First-principles data

RbPb2Br5 (#140) by HSE06 → calculated min. direct gap 3.96 eV, calculated fundamental gap including spin–orbit effects 3.22 eV, calculated smallest direct gap including spin–orbit coupling (SOC) 3.34 eV; vs observed: optical gap 3.51 eV (tetragonal layered, powder, optical absorption spectroscopy)
Na3YSc2Se6 (#12) by HSE06 → calculated min. direct gap 2.97 eV, calculated fundamental gap including spin–orbit effects 2.22 eV, calculated smallest direct gap including spin–orbit coupling (SOC) 2.93 eV
CaHgI4 (P2/m) by HSE06 → calculated min. direct gap 2.37 eV, calculated fundamental gap including spin–orbit effects 1.89 eV, calculated smallest direct gap including spin–orbit coupling (SOC) 2.15 eV
AgFeO3 (#148) by HSE06 → calculated min. direct gap 0.51 eV
SrCe(PO4)2 (#12) by HSE06 → calculated min. direct gap 3.10 eV, calculated fundamental gap including spin–orbit effects 3.02 eV
Ag2TiI6O18 (#148) by HSE06 → calculated min. direct gap 3.93 eV, calculated fundamental gap including spin–orbit effects 3.73 eV, calculated smallest direct gap including spin–orbit coupling (SOC) 3.80 eV
LiAgMoCl6 (#163) by HSE06 → calculated min. direct gap 1.16 eV
NpIClF (#160) by HSE06 → calculated min. direct gap 3.51 eV
Sr2SnSe4 (#40) by r2SCAN+rVV10 → calculated min. direct gap 2.44 eV, calculated fundamental gap including spin–orbit effects 2.34 eV
CoMnO4 (#26) by HSE06 → calculated min. direct gap 2.60 eV
TlCu(CO3)(OH) (#176) by HSE06 → calculated min. direct gap 4.29 eV, calculated fundamental gap including spin–orbit effects 3.89 eV
BaAgAuSiTe4 (#5) by HSE06 → calculated min. direct gap 0.43 eV, calculated fundamental gap including spin–orbit effects 0.45 eV, calculated smallest direct gap including spin–orbit coupling (SOC) 0.45 eV
Ca2V(HPO4)2(PO4)·H2O (C2/c) by r2SCAN+U → calculated min. direct gap 1.74 eV
C9H10EuNO12 (P-1) by r2SCAN+rVV10 → calculated min. direct gap 0.59 eV
BaMoSbO6 (#149) by HSE06 → calculated min. direct gap 2.20 eV
RbPH (#1) by HSE06 → calculated min. direct gap 2.80 eV, calculated fundamental gap including spin–orbit effects 2.64 eV
Mg4SnN4 (#2) by HSE06 → calculated min. direct gap 1.74 eV, calculated fundamental gap including spin–orbit effects 1.74 eV, calculated smallest direct gap including spin–orbit coupling (SOC) 1.74 eV
huntite-type LuAl3(BO3)4 by HSE06 → calculated min. direct gap 7.78 eV, calculated fundamental gap including spin–orbit effects 7.70 eV
BiNiNpO6 (#163) by r2SCAN+U → calculated min. direct gap 0.73 eV, calculated fundamental gap including spin–orbit effects 0.42 eV
Tl2ZrS3 (#11) by HSE06 → calculated min. direct gap 1.42 eV, calculated fundamental gap including spin–orbit effects 1.40 eV, calculated smallest direct gap including spin–orbit coupling (SOC) 1.41 eV
FeC6N2H4Br2 (#26) by HSE06 → calculated min. direct gap 2.39 eV
Y2NiCoO6 (#148) by HSE06 → calculated min. direct gap 2.06 eV
Na3Tm2BiSe6 (#12) by HSE06 (remark: 4f levels left out) → calculated min. direct gap 3.53 eV
LiTlGa2Cl8 (#148) by HSE06 → calculated min. direct gap 6.25 eV, calculated fundamental gap including spin–orbit effects 5.89 eV, calculated smallest direct gap including spin–orbit coupling (SOC) 5.93 eV
Ba3Te4O11 (#2) by HSE06 → calculated min. direct gap 4.48 eV, calculated fundamental gap including spin–orbit effects 4.43 eV, calculated smallest direct gap including spin–orbit coupling (SOC) 4.46 eV
PbGeTe2 (R-3m) by HSE06 → calculated min. direct gap 0.95 eV, calculated fundamental gap including spin–orbit effects 0.27 eV, calculated smallest direct gap including spin–orbit coupling (SOC) 0.32 eV
cubic strontium fluoride by HSE06 → calculated min. direct gap 9.12 eV, calculated fundamental gap including spin–orbit effects 9.02 eV
NaBiCd2O4 (#119) by r2SCAN → calculated min. direct gap 1.05 eV, calculated fundamental gap including spin–orbit effects 0.37 eV
NiCr2S4 (#12) by GW (G0W0@r2SCAN) → calculated min. direct gap 1.12 eV, quasi-particle pole strength at the valence band top 0.71, spectral weight of the quasiparticle peak at the CBM 0.67
Rb2HfBr5F (#107) by HSE06 → calculated min. direct gap 4.24 eV, calculated fundamental gap including spin–orbit effects 4.10 eV, calculated smallest direct gap including spin–orbit coupling (SOC) 4.10 eV
BaMn2Ru4O11 (#15) by HSE06 → calculated min. direct gap 0.60 eV
Ho2CuB8O16 (#55) by HSE06 (remark: 4f levels left out) → calculated min. direct gap 4.69 eV